Nd3Fe3Sb7 (P63/m): theory against experiment

Lattice constant c: calculated: DFT-PBE 4.208 Å | measured: 4.184 Å (293 K)
Lattice constant a: calculated: DFT-PBE 13.3 Å | measured: 13.18 Å (293 K)